Calculated properties

We ran DFT (PBE) on TiCuIn2 in P4/mmm and found that its total magnetic moment per atom is 0.00 μ_B/atom.
We ran DFT (r2SCAN) on HfZrO4 in P21212 and found that its hydrostatic piezoelectric charge coefficient is 0.0 pC/N, its highest piezoelectric charge constant in shear is 4.5 pC/N and its largest squared coupling factor of the thickness-shear mode is 0.3 %.
We ran DFT (r2SCAN) on WCsO2F3 in No. 46 and found that its ion-clamped dielectric constant is 2.46, its frequency of the lowest Γ-point optical mode is 36 cm⁻¹ and its highest zone-centre vibrational frequency including the LO shift is 1016 cm⁻¹.
We ran r2SCAN+rVV10 on InCsSBr2 in No. 62 and found that its mean atomic volume is 33.5 Å3/atom.
When LiMgH3 in R3c is calculated with DFT (r2SCAN), the ion-clamped dielectric constant is 3.61, the frequency of the lowest Γ-point optical mode is 203 cm⁻¹, the highest zone-centre vibrational frequency including the LO shift is 1430 cm⁻¹ and the mean polar phonon frequency is 607 cm⁻¹.
We ran hybrid DFT (HSE06) on stephanite (Ag5SbS4) and found that its mean atomic volume is 22.0 Å3/atom. In the lab, it shows a volume of 20.80 Å³/atom (diffraction).
When malayaite (SnCaSiO5) is calculated with hybrid DFT (HSE06), the calculated smallest direct band-gap energy E_g,dir is 5.51 eV.
When CdAgCa in No. 62 (wavelength: 350, thickness: 10) is calculated with DFT (PBEsol), the smallest principal plasma frequency ħω_p is 4.39 eV, the median-to-maximum ratio of the plasma frequencies along the three principal axes is 0.85, the R at 350 nm is 51 %, the LSPR quality factor −ε′/ε″ (λ = 350 nm) is 0.80, the CIE L* is 89 and the a* (CIE 1976 L*a*b*) is -1.